Computed values

Crystal; Symmetry; System; experiment; Theory; Remark; Result
Ir2Ga2Ge; P-3m1; -; -; MACE-MPA-0 (machine-learned potential); "doubtful: it relaxed to a cell whose proportions differ from the given one's by over 8%; without LO-TO splitting"; highest-frequency Γ mode without LO–TO splitting 207 cm⁻¹
TiFeCoIn; F-43m; -; -; DFT-LDA; -; calculated electronic band gap 0.0 eV
V4FeO4; I4/m; -; -; GGA-PBEsol; -; magnetization M 0.2 μB per atom
ZnN6; C2; -; -; r2SCAN-L; -; calculated electronic band gap 3.8 eV
AgZn5; Cmmm; -; -; MACE-MPA-0 (machine-learned potential); -; ΔE_f 0.0 eV per atom
ordered Rb1.5KLi0.5Sb; R-3m; -; -; GGA-PBEsol; -; calculated electronic band gap 0.7 eV
ErTlS2; R-3m; -; -; GGA-PBEsol; -; magnetization M 0.7 μB per atom
Sc3Ni4Zn2; C2/m; -; -; HSE; -; electronic density of states near the Fermi level (within about 0.2 eV) 0.366 states/eV per atom
K3SeO4F; I4/mcm; -; -; r²SCAN; -; calculated electronic band gap 4.8 eV
Ta3GeN; Cmcm; -; -; PET-OMat-S (machine-learned potential); -; "polycrystalline shear modulus in the Voigt-Reuss-Hill approximation 79.05 GPa; E_VRH 211.9 GPa; polycrystalline Poisson's ratio ν (Hill average) 0.340; polycrystalline longitudinal sound velocity 4.761 km s⁻¹; aggregate shear-wave velocity V_S 2.343 km s⁻¹; Debye temperature from elastic constants 321.1 K"
NiAs-type VS; P63/mmc; at 2.5 GPa; -; vdW-DF3-opt1; -; "electronic density of states near the Fermi level (within about 0.2 eV) 0.732 states/eV per atom; mean Fermi velocity ⟨v_F⟩ 3.693 10⁵ m/s"
Zr2CoGe; P2_1/m; -1% biaxial strain in the (010) plane; -; PET-OMat-S (machine-learned potential); -; volume 18 Å³ per atom
α-CO; -; -; -; DD-RSH-CAM; -; calculated electronic band gap 13.0 eV
Ba2Au3; R-3m; -; -; MACE-MPA-0 (machine-learned potential); -; ΔE_f -0.7 eV per atom
Y8AlSb3Te4; R-3m; -; -; r²SCAN; -; calculated electronic band gap 0.0 eV
B8 MgTe; -; +0.5% uniaxial strain along [1-100]; unstrained MgTe (F-43m): band gap 3.5 eV (quoted in the Experimental column of Table 1); GLLB-SC; -; calculated electronic band gap 2.3 eV
PbCdTe2; R3m; -; -; GGA-PBEsol; -; volume 40 Å³ per atom
ordered Ba0.5Ca0.5TiO3; Pmm2; -1.2% biaxial strain in the (100) plane; -; GW (G0W0@r2SCAN); -; calculated electronic band gap 3.8 eV
Ta4Co7Ag; R-3m; -; -; HSEsol; -; "electronic density of states near the Fermi level (within about 0.4 eV) 0.543 states/eV per atom; spin polarization near the Fermi level 14.14 %; maximum spin magnetic moment on a single atom 2.101 Bohr magnetons"
ordered Ta0.6Nb0.4C; Immm; +2.25% biaxial strain in the (010) plane; -; r2SCAN+SOC; -; electronic density of states near the Fermi level (within about 0.2 eV) 0.345 states/eV per atom
Pt2Li3; I4/mmm; -; -; OFR2; -; ΔE_f -0.4 eV per atom
Zr2MnZn; P4/mmm; -; -; HSE; -; ΔE_f 0.2 eV per atom
ordered Sn0.625Ge0.375O; I4mm; on the lattice of Pb5Ge3O8; -; mBJ; -; "hole eff. mass (directional harmonic avg.) 1.600 m0; median energy of optical excitations 5.158 eV"
C6H2B2Cl2Se4; P-1; -2% biaxial strain in the (001) plane; -; rVV10; -; electron effective mass 1.05 m0